DFT results

formula & symmetry & case & method & result & experiment \\
\hline
MnCuZn6 & P4/mmm & +1% biaxial strain in the (001) plane & DFT (r2SCAN) & total magnetic moment per atom 0.42 μ_B/atom & - \\
Mg2Hg4TeSSe4 & C2/m & - & PET-MAD-S 1.6 (machine-learned potential) & G_Hill 19.35 GPa; VRH Young's modulus 52.28 GPa; Poisson's ratio (Hill) 0.351; longitudinal wave velocity of the polycrystalline aggregate 3.278 km/s; polycrystalline transverse sound velocity 1.571 km/s; Debye temperature (elastic) 183.8 K & - \\
SiSbTe3 & R-3, No. 148 & - & r2SCAN+D3(BJ) & lattice constant a 7.199 angstrom; c lattice constant 21.63 angstrom; mass density 5.465 g/cm³; average distance from each atom to its closest neighbor 2.592 angstrom; mean shortest distance from Te to any other atom 2.521 angstrom & a = 7.167, c = 21.186 Å (single crystal, 293 K, single-crystal X-ray diffraction) \\
HfIr2B2 & I4/mmm, No. 139 & - & BEEF-vdW & enthalpy of formation -0.64 eV per atom & - \\
Cu2SnBr6 & R-3, No. 148 & at p = 2 GPa & PET-MAD-S 1.6+D3(BJ) (machine-learned potential) & volume per atom 24.6 A^3/atom & - \\
GaAs & - & sheared by +2.25% between the [001] and [110] axes & GFN1-xTB (tight binding) & strain energy Es 1.367 meV per atom; shear stress σs 0.819 GPa & - \\
WAlS4 & Cmmm, No. 65 & - & optB88-vdW & enthalpy of formation -0.81 eV per atom & - \\
In3Ga3S3TeSe2 & P31m & - & r2SCAN+D3(BJ) & enthalpy of formation -0.61 eV per atom & - \\
Ge2Sc2S2Te3 & R3m & - & hybrid DFT (HSE06) & theoretical E_gap 0.84 eV & - \\
TiRuC & Pmn21, No. 31 & - & HSE12+SOC & theoretical E_gap 0.00 eV & - \\
BaAg2Ge2 & I4/mmm & - & rev-vdW-DF2 & density of states N(E) averaged over approximately EF ± 0.2 eV 0.374 states/eV per atom & - \\
LiPbN & P63mc, No. 186 & - & DFT (LDA) & volume per atom 15.9 A^3/atom & - \\